Computed values

| Compound | Space group | Case | Theory | Remark | Result | measured |
|---|---|---|---|---|---|---|
| GeSc₃SbSe₇ | P3m1 | - | GGA-PBEsol | - | electron effective mass 0.91 m_e | - |
| cubic Sb₂O₃ | - | +1% biaxial strain in the (001) plane | MACE-MPA-0+D3(BJ) (machine-learned potential) | - | energy relative to the unstrained cell 0.478 meV/atom; mean in-plane stress, positive in tension 0.424 GPa | - |
| HfZrSn2S8 | Pm | +1% biaxial strain in the (001) plane | r2SCAN+D3(BJ) | - | hole mass (harmonic mean over directions) 0.638 m_e | - |
| matlockite-type BaFBr | - | - | GGA-PBEsol | - | volume 24.6 Å³/atom | volume 25.20 Å³/atom (diffraction) |
| GePb5C5Sn | Cm | - | r²SCAN | doubtful: it includes the strain energy of another functional's geometry | formation energy 1.16 eV/atom | - |
| RhCo | P-6m2 | -2% biaxial strain in the (0001) plane | PET-OMat-S (machine-learned potential) | - | volume 12.2 Å³/atom | - |
| H₂PbAlO₂F₃ | P1̄ | +1.2% biaxial strain in the (001) plane | CHGNet 0.3.0 (machine-learned potential) | - | volume 11.6 Å³/atom | unstrained H2PbAlO2F3 (P-1): volume 11.03 Å³/atom (diffraction) |
| Hf3NbN4 | R-3m | - | rSCAN | - | density of states within about 0.2 eV of the Fermi level 0.327 states/eV per atom | - |
| WRu | P6̄m2 | - | GGA-PBEsol | - | density of states within about 0.2 eV of the Fermi level 0.791 states/eV per atom; mean Fermi velocity 5.152 10⁵ m/s; shear modulus (Hill average) 132.4 GPa; Young's modulus (Hill average) 349.8 GPa; elastic constant C11 506.9 GPa; elastic constant C12 278.8 GPa | - |
| zinc-blende Sn₀.₅Ge₀.₅ | - | - | r²SCAN | - | volume 28.8 Å³/atom | - |
| AuCd | Pm3̄m | on the lattice of AuZn | GGA-PBE | - | density of states within about 0.2 eV of the Fermi level 0.222 states/eV per atom; mean Fermi velocity 15.64 10⁵ m/s; elastic constant C11 245.0 GPa; elastic constant C12 245.7 GPa; elastic constant C44 106.0 GPa | unstrained AuCd (bcc, Pm-3m): C12 82.9 GPa (single crystal, ordered), C44 43.9 GPa (single crystal, ordered); unstrained AuCd (bcc, ordered, Pm-3m): C11 90.3 GPa (single crystal) |
| AlGaN2 | Cm | - | LDA | - | calculated band gap 3.27 eV | - |
| Pb₂ZrSnO₆ | Pmm2 | - | TPSS | doubtful: it includes the strain energy of another functional's geometry | formation energy -2.01 eV/atom | - |
| Ga₂S₃ | R3̄c | - | GGA-PBE | - | volume 18.7 Å³/atom | Ga2S3 (Cc): volume 21.34 Å³/atom (294 K, diffraction) |
| La₂TiAl₃O₉ | Cmmm | - | GGA-PBE | - | density 5.765 g/cm³; mean distance to the nearest neighbour 2.005 Å; lattice constant a 5.321 Å; lattice constant b 15.82 Å; lattice constant c 3.768 Å; mean distance from the Ti site to its 12 nearest neighbours 2.603 Å | - |
| BaAl₂HfO₆ | P4/mmm | - | LDA | doubtful: it includes the strain energy of another functional's geometry | formation energy -3.24 eV/atom | - |
| ordered Sn₀.₂₅Si₀.₇₅ | Pmma | on the lattice of GeSi3 | WC | - | density of states within about 0.2 eV of the Fermi level 0.118 states/eV per atom | - |
| Nb₂PtPdSi₂ | Pmn2₁ | +2% biaxial strain in the (001) plane | GGA-PBEsol | - | longest distance from Nb to its first shell of neighbours 3.491 Å; strain normal to the (001) plane -1.610 % | - |
| cubic SrSnO₃ | Pm3̄m | at 8 GPa | GGA-PBEsol | - | electron effective mass 0.23 m_e | - |
| MnGa | P213 | - | GGA-PBEsol | - | magnetic moment 1.02 μB/atom | - |
| ScGa₃O₆ | R3 | - | GGA-PBE | - | volume 10.5 Å³/atom | - |
| PbGeCSi | P3m1 | -3.6% biaxial strain in the (0001) plane | PW91 | - | calculated band gap 0.00 eV | - |
| ScZnAlO₄ | R3m | -1.5% biaxial strain in the (0001) plane | PET-OMat-S (machine-learned potential) | - | volume 10.9 Å³/atom | - |
| Hg4ZnTe5 | I-4m2 | +2.25% biaxial strain in the (110) plane | LDA | - | energy relative to the unstrained cell 4.288 meV/atom; mean in-plane stress, positive in tension 0.964 GPa | - |
| YB₃O₆ | Ibam | -2.4% biaxial strain in the (100) plane | LDA | - | calculated smallest direct gap 5.163 eV | - |
| YSc₂InN₄ | P2/m | -0.5% uniaxial strain along [001] | GGA-PBE | doubtful | mean electronic relative permittivity 10.10; long-wavelength refractive index (mean over directions) 3.178 | - |
| zinc-blende Si₀.₅Ge₀.₅ | F4̄3m | - | GGA-PBEsol | - | lattice constant a 5.557 Å; density 3.899 g/cm³; mean distance to the nearest neighbour 2.406 Å; shortest distance from Si to its first shell of neighbours 2.406 Å; longest distance from Si to its first shell of neighbours 2.406 Å | - |
| WP₂ | C2/m | - | SCAN | - | density of states within about 0.2 eV of the Fermi level 0.254 states/eV per atom | - |
| InGa₅N₆ | Cm | +1% uniaxial strain along [001] | GFN1-xTB (tight binding) | - | energy relative to the unstrained cell 0.682 meV/atom; uniaxial stress, positive in tension 1.599 GPa | - |
| ZnSnS2 | R-3m | - | WC | doubtful | density of states within about 0.2 eV of the Fermi level 0.074 states/eV per atom | - |
| MoCo | P4/mmm | - | GGA-PBEsol | - | volume 12.5 Å³/atom | - |
| GaAl₃PAs₃ | Cm | -0.8% uniaxial strain along [010] | PBE0@PBE | - | calculated band gap 2.69 eV | - |